When wurtzite cadmium sulfide [P6_3mc] is calculated with DFT-LDA, the mean atomic volume is 24.1 Å³ per atom. In the lab, it shows a volume of 25.12 Å³/atom (diffraction).
We ran r2SCAN meta-GGA on monoclinic AuAlS2 [C2/c] (+1.5% equibiaxial strain in (001)) and found that its mean atomic volume is 19.2 Å³ per atom.
We ran PET-OMat-S (machine-learned potential) on rhombohedral Y2InS [R-3m] and found that its mean atomic volume is 25.1 Å³ per atom.
When tetragonal LuSbO4 [I4_1/a] is calculated with r2SCAN+D3(BJ)-ATM, the mean atomic volume is 12.0 Å³ per atom.
We ran MACE-MPA-0 (machine-learned potential) on tetragonal AgScZr2 [P4mm] and found that its mean atomic volume is 21.8 Å³ per atom.
When monoclinic CaY3Pt4Cd2 [C2] is calculated with HSE06 hybrid DFT, the mean atomic volume is 21.9 Å³ per atom.
We ran r2SCAN meta-GGA on tetragonal KNaAl2Si2 [P4mm] and found that its mean atomic volume is 23.3 Å³ per atom.
We ran r2SCAN+D3(BJ) on triclinic YVS4 [P-1] (1 GPa) and found that its mean atomic volume is 23.3 Å³ per atom.
We ran DFT (PBEsol) on tetragonal CsKRb2Mg4P4 [I4mm] (-1% equibiaxial strain in (100)) and found that its mean atomic volume is 25.9 Å³ per atom.
We ran DFT (PBEsol) on KIrS2 [R3m] and found that its mean atomic volume is 19.8 Å³ per atom.
When orthorhombic Sr2BeP2 [Cmc2_1] is calculated with rMS-RPBEl, the mean atomic volume is 25.5 Å³ per atom.
When orthorhombic bismuth trifluoride (BiF3) [Cmcm] is calculated with PET-MAD-S 1.6 (machine-learned potential), the mean atomic volume is 13.5 Å³ per atom. In experiments on BiF3 (Fm-3m), the volume is 12.10 Å³/atom (295 K, diffraction).
When TlNaCdO2 [C2/m] is calculated with HSE06 hybrid DFT, the mean atomic volume is 18.4 Å³ per atom.
When trigonal Mn2Ga2Ge [P-3m1] is calculated with AM05, the mean atomic volume is 14.3 Å³ per atom.
We ran DFT (PBEsol) on tetragonal zinc titanium nitride (ZnTiN2) [I-42d] and found that its mean atomic volume is 11.8 Å³ per atom.
We ran r2SCAN+rVV10 on Pd6Au2Mg3Cd [I4mm] and found that its mean atomic volume is 15.9 Å³ per atom.
We ran WC on tetragonal AgGa2Ge [P4/mmm] and found that its mean atomic volume is 18.0 Å³ per atom.
We ran r2SCAN meta-GGA on SrAu5 [P6/mmm] and found that its mean atomic volume is 21.3 Å³ per atom. In experiments on it, the volume is 21.10 Å³/atom (diffraction).
When rhombohedral GaAl4N2As3 [R3m] (+0.75% equibiaxial strain in (0001)) is calculated with HSE06 hybrid DFT, the mean atomic volume is 17.7 Å³ per atom.
We ran DFT (PBEsol) on monoclinic RbBiO2 [C2/c] and found that its mean atomic volume is 21.0 Å³ per atom.
We ran HSE06 hybrid DFT on tetragonal LaFeCoP2 [I-4m2] and found that its mean atomic volume is 15.4 Å³ per atom.
We ran DFT-LDA on rhombohedral AgCuAl4 [R-3m] and found that its mean atomic volume is 16.6 Å³ per atom.
We ran MACE-MPA-0 (machine-learned potential) on ZrCo2P2 [P-3m1] (+1% uniaxial strain along [11-20]) and found that its mean atomic volume is 14.2 Å³ per atom.
We ran DFT (PBEsol) on rhombohedral La6MoO12 [R-3] (4 GPa) and found that its mean atomic volume is 15.2 Å³ per atom.
When tetragonal FePt2Hg [P4/mmm] is calculated with optB88-vdW, the mean atomic volume is 16.2 Å³ per atom.
When rhombohedral NiPtBr6 [R-3] is calculated with r2SCAN meta-GGA (remark: not the ground state), the mean atomic volume is 24.9 Å³ per atom.
When tetragonal Sc2InN3 [I4/mmm] (+1.5% equibiaxial strain in (001)) is calculated with r2SCAN meta-GGA, the mean atomic volume is 12.1 Å³ per atom.
When orthorhombic PtPd [Pmmn] is calculated with EAM (force field), the mean atomic volume is 14.7 Å³ per atom.
When cubic MgTaIr2 [Fm-3m] is calculated with HSE06 hybrid DFT, the mean atomic volume is 15.4 Å³ per atom.
We ran DFT (PBEsol) on BaSrPt2Ge6 [Amm2] and found that its mean atomic volume is 20.7 Å³ per atom.
We ran r2SCAN meta-GGA on rhombohedral GaAlB3N5 [R3m] and found that its mean atomic volume is 7.9 Å³ per atom.
When monoclinic GaScIn2N4 [C2/m] is calculated with r2SCAN+D3(BJ)-ATM, the mean atomic volume is 11.5 Å³ per atom.